monoclinic F5FeNa2 (C2/c, #15) / PBE+U / V/N: 14 Å3/atom
hexagonal boron nitride / GFN1-xTB (tight binding) / V/N: 9 Å3/atom [expt.: volume 9.04 Å³/atom (diffraction)]
trigonal NbPtS2Se2 (P3m1, #156) / DFT-LDA / V/N: 19 Å3/atom
monoclinic Bi2Ni3Sn2 (C2/m, #12), +1.5% biaxial strain in the (001) plane / WC / V/N: 20 Å3/atom
trigonal NbS3SeW (P3m1, #156), +2% uniaxial strain along [11-20] / PBE+D3(BJ) / V/N: 19 Å3/atom
rhombohedral BCa2O6V (R3, #146) / DFT (PBEsol) / V/N: 11 Å3/atom
orthorhombic BaCaO6Ti2 (Amm2, #38), +2% biaxial strain in the (001) plane / DFT (PBE) / V/N: 13 Å3/atom
monoclinic Nb3O8W (C2/m, #12), -0.75% uniaxial strain along [010] / DFT (PBE) / V/N: 12 Å3/atom
trigonal ordered Sn0.25Ge0.125Si0.625 (P3m1, #156) / PET-MAD-S 1.6 (machine-learned potential) / V/N: 24 Å3/atom
YAlO3 (R32) / r2SCAN meta-GGA / V/N: 11 Å3/atom [expt.: YAlO3 (P63/mmc): volume 12.34 Å³/atom (diffraction)]
orthorhombic Hg2PdZn (Pmm2, #25), +3% biaxial strain in the (001) plane / DFT (PBEsol) / V/N: 18 Å3/atom
θ-tantalum(III) nitride (P-6m2, #187) / optB86b-vdW / V/N: 11 Å3/atom [expt.: volume 10.78 Å³/atom (diffraction)]